With r²SCAN, we obtain for ZnAl4As4Se (space group R3m) an E_f of -0.67 eV atom⁻¹.
Calculations on Al₅CuRh₄ (space group P4/mmm) with mBEEF yield an electronic density of states near the Fermi level (within about 0.2 eV) of 0.225 states/eV per atom.
With HSE06, we obtain for AgCuIn₂Se₄ (space group I4̄) (pressure: 4 GPa) a calculated min. direct gap of 0.961 eV. Experiment gives AgCuIn2Se4 (alloy, I-42d) a band gap of 1.14 eV (film, optical absorption).
With r²SCAN, we obtain for Cs2MoO2S2 (space group C2/c) (-2.4% biaxial strain in the (001) plane) a distance from Cs to its farthest first-shell neighbor of 3.069 Å and a strain perpendicular to the (001) plane of 1.653 %.
With r²SCAN, we obtain for Y5ScN6 (space group C2/m) a calculated min. direct gap of 0.982 eV.
Calculations on Al₇As₅Sb₂ (space group R3m) with PET-OMat-S (machine-learned potential) yield a c44 of 31.44 GPa, a Poisson's ratio ν_H in the Hill approximation of 0.256, a calculated Vickers hardness (empirical relation) of 5.310 GPa, a polycrystalline longitudinal sound velocity of 5.330 km/s, a speed of sound (shear waves, polycrystal) of 3.052 km/s and a Debye temperature Θ_D from the average sound velocity of 343.6 K.
Calculations on CdCu₂PbS₂Te₂ (space group Fmm2) (pressure: 2 GPa) with PBEsol (remark: without LO-TO splitting) yield a highest optical phonon frequency at Γ of 286 cm-1.
Calculations on ScMoB2 (space group Amm2) with r²SCAN yield an electron-phonon coupling constant λ of 0.315 and a mean free path of electrons at 300 K of 8.275 nm.
With PBE0, we obtain for CLiSc (space group F4̄3m) (+1% strain applied along the [111] axis) a calculated bandgap energy of 2.35 eV.
Calculations on AlAgSeS (space group P3m1) with PBEsol yield a Debye temperature Θ_D from the average sound velocity of 288.2 K.
Calculations on IrV (space group Pmma) with PBEsol yield an electronic density of states near the Fermi level (within about 0.2 eV) of 1.349 states/eV per atom and a ⟨v_F⟩ of 2.850 10⁵ m/s.
Calculations on Rh₅Ta (space group P6̄2m) with PBEsol yield a (ρλ)_ab of 10.16 10⁻¹⁶ Ω m², a ρ_0 × λ (∥ c) of 5.478 10⁻¹⁶ Ω m², a Poisson's ratio ν_H in the Hill approximation of 0.312, a polycrystalline longitudinal sound velocity of 5.756 km/s, a speed of sound (shear waves, polycrystal) of 3.006 km/s and a Debye temperature Θ_D from the average sound velocity of 414.9 K.